Computed values

* orthorhombic MoPtRuTa (Ama2): PBEsol density of states within about 0.2 eV of the Fermi level 0.917 states/eV per atom
* tetragonal scheelite BVO: PBEsol lowest optical phonon at the zone centre (negative if imaginary) 69.81 cm⁻¹
* tetragonal As2KLiMg2 (P4mm): PBEsol volume 24.7 Å³ per atom
* Co8B3C (P422): MS0 net magnetic moment 0.86 μB per atom
* V7Cr (I4/mmm): OFR2 density of states within about 0.2 eV of the Fermi level 1.589 states/eV per atom
* tetragonal Au3BiS4 (I-42m): r²SCAN (remark: doubtful: two programs disagree under PBEsol) volume 24.3 Å³ per atom
* rhombohedral AuCaLa2 (R-3m): r²SCAN (remark: without LO-TO splitting) highest zone-center phonon frequency 123 cm⁻¹
* MoNi3 (Pm-3n): EAM (force field) lowest optical phonon at the zone centre (negative if imaginary) 75.36 cm⁻¹
* rutile SnO2 (P42/mnm), +1% biaxial strain in the (100) plane: HSE06 computed smallest direct gap 2.805 eV, energy relative to the unstrained cell 2.266 meV/atom, mean in-plane stress, positive in tension 2.986 GPa [measured: unstrained SnO2 (P42/mnm): optical gap = 3.63 eV (powder, diffuse reflectance)]
* cubic AlNb6W (Pm-3): PBEsol density of states within about 0.2 eV of the Fermi level 0.779 states/eV per atom, shear modulus (Hill average) 75.87 GPa, Young's modulus (Hill average) 201.2 GPa, elastic constant C11 324.7 GPa, elastic constant C12 126.6 GPa, elastic constant C44 63.43 GPa
* monoclinic Al4As3P (Pm): PET-OMAD-S (machine-learned potential) formation energy -0.46 eV per atom
* orthorhombic AlTa2Zn (Amm2), ε_biax = +1% in the (001) plane: HSEsol computed band gap 0.00 eV